Simulation summary

LaAg2Si2 (I4/mmm) was studied in r²SCAN, where its volume per atom equals 19.8 Å3/atom. As measured, it has a volume of 19.63 Å³/atom (diffraction). Ni5Pt3Si4 (I-42m) was studied in mBEEF, where its volume per atom equals 13.1 Å3/atom. The (100) surface of Nb6WPt (I4/mmm) (d_slab = 6.9 Å) was studied in SOGGA, where its E_vac − EF equals 4.40 eV. The (110) surface of Tl2ZrBr6 (C2/m) (d_slab = 11.9 Å) was studied in LAK (remark: doubtful: it includes the strain energy of another functional's geometry), where its E_surf equals 0.09 J/m². Within HSE, PtAuGa2 (Pmc2_1) is found to have a density of states within about 0.2 eV of the Fermi energy of 0.238 states/eV per atom. Within HSE, a F dopant on an O site (5-fold site) in Li2SrTa2O7 (I4/mmm) (on 1 of 14 sublattice sites) is found to have a computed widest band gap in the vicinity of the Fermi level of 3.557 eV and a computed electronic gap between occupied and empty levels of 0.000 eV. Experimentally, undoped Li2SrTa2O7 (I4/mmm) has a band gap of 3.9 eV (powder, diffuse reflectance). Cu2Sn3Pb (Pn-3m) was studied in PET-OMat-S (machine-learned potential), where its ΔEf equals 0.04 eV atom⁻¹. Within RS-DDH, a Si dopant on an O site (4-fold site) in Zr3GeO8 (I-42m) (on 1 of 16 sublattice sites) is found to have a computed widest band gap in the vicinity of the Fermi level of 2.312 eV and a computed electronic gap between occupied and empty levels of 2.312 eV.